First-principles data

| compound | space group | case | observed | method | theoretical E_gap [eV] |
|---|---|---|---|---|---|
| YAlGaN3 | Imm2 | on the lattice of YScGaN3 | - | HSE06 | 2.01 |
| tetradecafluoropentacene | C2/m | at 4 GPa | C22F14 (P21/c): band gap 2.5 eV (film, 10 nm) | r2SCAN+D3(BJ) | 2.22 |
| Ac2SeH4 | R-3m | constrained to the Ac2SH4 lattice | - | mBJ | 3.81 |
| ordered Hg0.25Zn0.75S0.875Se0.125 | P3m1 | - | - | HSE06 | 1.82 |
| BiCa4Te2Br | Cccm | - | - | HSE06 | 1.09 |
| In8Cu2AuAg | I4/mmm | - | - | HSE06 | 0.00 |
| TlCs3F4 | R3m | - | - | HSE06 | 5.21 |
| ordered In0.875Ga0.125P0.25As0.75 | Pmm2 | (001) in-plane biaxial strain of +2%, no out-of-plane cell relaxation | - | HSE06 | 0.39 |
| C6H18I2N2Pd | C2/m | - | - | HSE06 | 2.85 |
| Rb2SI4 | I4/mmm | - | - | HSE06 | 2.55 |
| ordered NbW0.2Mo0.8 | P4/mmm | - | - | vdW-DF | 0.00 |
| carbon disulphide | P42/mnm | at 2 GPa | - | HSE06 | 3.08 |
| FeRuSr2S6 | C2/m | - | - | r2SCAN | 0.00 |
| C4H12Br6O4Ta2 | P-1 | (001) in-plane biaxial strain of -4.5%, no out-of-plane cell relaxation | - | revTPSS | 2.64 |
| NiTa2 | I4/mmm | constrained to the Ta2Pt lattice | unstrained NiTa2 (C16, I4/mcm): band gap 0 eV (a metal, no gap) | LDA | 0.00 |
| Mg2AlNbO6 | Fm-3m | - | - | HSE06 | 3.16 |